Simulation summary

The (010) surface of Cu2CdSnSeS3 (Cm) (ending in half a plane of CuS over CuS, from the bulk band edges) was studied in r2SCAN meta-GGA, where its E_vac − E_CBM equals 5.4 eV.

Within HSE06 hybrid DFT, B_N in h-BN (No. 194) (remark: B_N(+1) may not be converged) is found to have a net magnetic moment of the defect with charge +1 of 1 μB.

Within r2SCAN with HSE06 band edges, N_O in monoclinic LaO4Ta (site multiplicity 4, Wyckoff letter e, coordinates 0.33 0.67 0.95) is found to have a number of unpaired spins in charge state +3 of 2, a number of unpaired spins in charge state +2 of 1, a number of unpaired spins in charge state +1 of 0.00 and a number of unpaired spins in charge state -1 of 0.00.

CsO12P4Tb (No. 4) was studied in r2SCAN meta-GGA, where its volume per atom equals 15 Å3/atom. When CsO12P4Tb (P21) is measured, the volume is 15.16 Å³/atom (diffraction).

Within HSE06 hybrid DFT, Cu_Ga–Mg_Ga in AsGa is found to have a (-/2-) defect level above the top of the valence band of 0.34 eV, a (-/2-) defect level below the bottom of the conduction band of 1.01 eV, a (2-/3-) defect level above the top of the valence band of 0.94 eV and a (2-/3-) defect level below the bottom of the conduction band of 0.41 eV.

The (010) surface of In2CrTiF8 (P-1) (ending in half a plane of In over 2 F) was studied in r2SCAN+U+rVV10, where its surface energy γ equals 0.3 J m⁻².

O_Te in O2Pr2Te (No. 139) was studied in HSE06 hybrid DFT (remark: 4f levels left out), where its (2+/0) defect level above the top of the valence band equals 0.62 eV and its (2+/0) defect level below the bottom of the conduction band equals 1.74 eV.

Within r2SCAN with HSE06 band edges, interstitial H in Cd2Si2AsP3 (C2) is found to have a (+/-) defect level above the top of the valence band of 1.23 eV and a (+/-) defect level below the bottom of the conduction band of 0.68 eV.

Within HSE06 hybrid DFT, interstitial Zr (Zr_i) diffusion in OSn (No. 129) (tetragonal, doubly positive) (remark: In r2SCAN a form with the displaced host atom further from the guest, or the host further rearranged, lies up to 0.6 eV below the lowest compact form; The lowest form's or the saddle's largest moves, in the smaller cell and then in HSE06, add up to over 0.8 Å, so HSE06's value is less sure) is found to have a migration energy for two-dimensional diffusion in the (0 0 1) plane of 1.92 eV.

Within r2SCAN with HSE06 band edges, V_Zn in O3SeZn (No. 62) (growth conditions giving the lowest defect formation energy) is found to have a defect formation energy with E_F halfway between the VBM and CBM of 0.01 eV.

Within r2SCAN meta-GGA, the (0001) surface of Zr5GaSn3 (P63/mcm) (ending in half a plane of Zr2Ga over Zr3Sn3) is found to have a direction-averaged surface stress (tensile positive) of 1.5 N/m.

V_S in FSSr (No. 64) (growth conditions giving the lowest defect formation energy) was studied in r2SCAN with HSE06 band edges, where its defect formation energy with E_F halfway between the VBM and CBM equals 0.78 eV.

Within r2SCAN meta-GGA, the (010) face of AuFNi (No. 36) (outermost layer a half-occupied layer of Ni, subsurface F) is found to have a WF of 6.5 eV.

Within r2SCAN+rVV10 with HSE06 band edges, interstitial H in Ag2HgSnTe3S (Cm) is found to have a (+/0) defect level above the top of the valence band of 0.55 eV and a (+/0) defect level below the bottom of the conduction band of 0.01 eV.

Sb_As in AsO5Sb (No. 19) was studied in r2SCAN with HSE06 band edges, where its ZPL (e⁻ capture at q = +1) equals 2.95 eV, its lattice reorganization energy λ (e⁻ capture, initial q = +1) equals 1.13 eV, its average phonon energy ⟨ħω⟩ for electron trapping at a defect of charge +1 equals 56 meV, its lower-bound Huang-Rhys factor for capture of an electron by the defect with charge +1 equals 20.3, its classical nonradiative multiphonon (NMP) barrier for electron capture in charge state +1 equals 0.73 eV and its emission maximum assuming radiative electron capture by a center of charge +1 equals 1.82 eV.

Lu on V's site in scheelite-type LuVO4 (I41/a) was studied in HSE06 hybrid DFT, where its (4+/3+) defect level above the top of the valence band equals 0.79 eV, its (4+/3+) defect level below the bottom of the conduction band equals 3.38 eV, its (3+/-) defect level above the top of the valence band equals 1.24 eV, its (3+/-) defect level below the bottom of the conduction band equals 2.94 eV, its (-/2-) defect level above the top of the valence band equals 1.59 eV and its (-/2-) defect level below the bottom of the conduction band equals 2.58 eV.